DFT results

Crystal, Space group, Method, Result, measured
monoclinic Zn2CuMg8, C2/m, DFT (r2SCAN), ħω_p 6.33 eV; rms Fermi velocity ⟨v_F²⟩^(1/2) 9.82 ×10⁵ m/s; figure of merit ρ0λ 12.6 ×10⁻¹⁶ Ω m²; minimum plasma frequency 6.12 eV; max. plasma freq. 6.48 eV; ρ0λ along the best axis 12.0 ×10⁻¹⁶ Ω m², -
PtSi, P4/nmm, DFT (r2SCAN), ħω_p 4.65 eV; rms Fermi velocity ⟨v_F²⟩^(1/2) 10.3 ×10⁵ m/s; figure of merit ρ0λ 24.3 ×10⁻¹⁶ Ω m²; minimum plasma frequency 4.59 eV; max. plasma freq. 4.76 eV; ρ0λ along the best axis 22.1 ×10⁻¹⁶ Ω m², "PtSi (Pnma): plasma energy 3.69 eV (film, IR ellipsometry)"
cubic Hg, Im-3m, DFT (r2SCAN), ħω_p 4.96 eV; rms Fermi velocity ⟨v_F²⟩^(1/2) 11.7 ×10⁵ m/s; figure of merit ρ0λ 24.3 ×10⁻¹⁶ Ω m², -
monoclinic Au2BaSi, Pm, DFT (r2SCAN), ħω_p 2.89 eV; rms Fermi velocity ⟨v_F²⟩^(1/2) 6.42 ×10⁵ m/s; figure of merit ρ0λ 43.9 ×10⁻¹⁶ Ω m²; minimum plasma frequency 1.03 eV; max. plasma freq. 3.88 eV; ρ0λ along the best axis 28.3 ×10⁻¹⁶ Ω m², -
cubic Na4Si23, Pm-3n, DFT (r2SCAN), ħω_p 2.46 eV; rms Fermi velocity ⟨v_F²⟩^(1/2) 4.08 ×10⁵ m/s; figure of merit ρ0λ 35.2 ×10⁻¹⁶ Ω m², -
orthorhombic ZnTi2O, Cmcm, DFT (r2SCAN), ħω_p 2.32 eV; rms Fermi velocity ⟨v_F²⟩^(1/2) 2.30 ×10⁵ m/s; figure of merit ρ0λ 22.6 ×10⁻¹⁶ Ω m²; minimum plasma frequency 1.09 eV; max. plasma freq. 2.77 eV; ρ0λ along the best axis 15.0 ×10⁻¹⁶ Ω m², -
orthorhombic Nb2TiSi6, C222, DFT (r2SCAN), ħω_p 3.75 eV; rms Fermi velocity ⟨v_F²⟩^(1/2) 5.70 ×10⁵ m/s; figure of merit ρ0λ 22.5 ×10⁻¹⁶ Ω m²; minimum plasma frequency 3.42 eV; max. plasma freq. 4.14 eV; ρ0λ along the best axis 20.9 ×10⁻¹⁶ Ω m², -
monoclinic Sn4AsTe2Se, P2/m, r2SCAN+rVV10, ħω_p 4.11 eV; rms Fermi velocity ⟨v_F²⟩^(1/2) 7.37 ×10⁵ m/s; figure of merit ρ0λ 23.3 ×10⁻¹⁶ Ω m²; minimum plasma frequency 3.88 eV; max. plasma freq. 4.24 eV; ρ0λ along the best axis 21.6 ×10⁻¹⁶ Ω m², -
monoclinic In3AgLa3, C2/m, DFT (r2SCAN), ħω_p 1.85 eV; rms Fermi velocity ⟨v_F²⟩^(1/2) 2.49 ×10⁵ m/s; figure of merit ρ0λ 39.7 ×10⁻¹⁶ Ω m²; minimum plasma frequency 1.43 eV; max. plasma freq. 2.31 eV; ρ0λ along the best axis 27.2 ×10⁻¹⁶ Ω m², -
tetragonal Pd7YSi2, I4/mmm, DFT (r2SCAN), ħω_p 4.17 eV; rms Fermi velocity ⟨v_F²⟩^(1/2) 6.45 ×10⁵ m/s; figure of merit ρ0λ 19.3 ×10⁻¹⁶ Ω m²; minimum plasma frequency 3.91 eV; max. plasma freq. 4.30 eV; ρ0λ along the best axis 18.4 ×10⁻¹⁶ Ω m², -
trigonal Zr2N, P-3m1, DFT (r2SCAN), ħω_p 3.38 eV; rms Fermi velocity ⟨v_F²⟩^(1/2) 3.31 ×10⁵ m/s; figure of merit ρ0λ 16.1 ×10⁻¹⁶ Ω m²; minimum plasma frequency 3.37 eV; max. plasma freq. 3.38 eV; ρ0λ along the best axis 15.1 ×10⁻¹⁶ Ω m², -
tetragonal Mn2Hf3Mg, P4/mmm, DFT (r2SCAN), ħω_p 2.14 eV; rms Fermi velocity ⟨v_F²⟩^(1/2) 3.55 ×10⁵ m/s; figure of merit ρ0λ 42.2 ×10⁻¹⁶ Ω m²; minimum plasma frequency 1.97 eV; max. plasma freq. 2.22 eV; ρ0λ along the best axis 40.7 ×10⁻¹⁶ Ω m², -
hexagonal MnGe, P6_3/mmc, DFT (r2SCAN), ħω_p 5.70 eV; rms Fermi velocity ⟨v_F²⟩^(1/2) 8.71 ×10⁵ m/s; figure of merit ρ0λ 13.8 ×10⁻¹⁶ Ω m²; minimum plasma frequency 5.14 eV; max. plasma freq. 5.97 eV; ρ0λ along the best axis 12.7 ×10⁻¹⁶ Ω m², -
orthorhombic Ir3W2V, Pmmm, DFT (r2SCAN), ħω_p 6.50 eV; rms Fermi velocity ⟨v_F²⟩^(1/2) 6.47 ×10⁵ m/s; figure of merit ρ0λ 8.07 ×10⁻¹⁶ Ω m²; minimum plasma frequency 6.25 eV; max. plasma freq. 6.73 eV; ρ0λ along the best axis 6.87 ×10⁻¹⁶ Ω m², -
tetragonal Ni15NbGe4, P4/mmm, DFT (r2SCAN), ħω_p 1.90 eV; rms Fermi velocity ⟨v_F²⟩^(1/2) 2.89 ×10⁵ m/s; figure of merit ρ0λ 40.6 ×10⁻¹⁶ Ω m²; minimum plasma frequency 1.24 eV; max. plasma freq. 2.16 eV; ρ0λ along the best axis 30.9 ×10⁻¹⁶ Ω m², -
tetragonal ZnIr2Y5, I4/mcm, DFT (r2SCAN), ħω_p 2.55 eV; rms Fermi velocity ⟨v_F²⟩^(1/2) 3.00 ×10⁵ m/s; figure of merit ρ0λ 24.4 ×10⁻¹⁶ Ω m²; minimum plasma frequency 2.39 eV; max. plasma freq. 2.63 eV; ρ0λ along the best axis 23.4 ×10⁻¹⁶ Ω m², -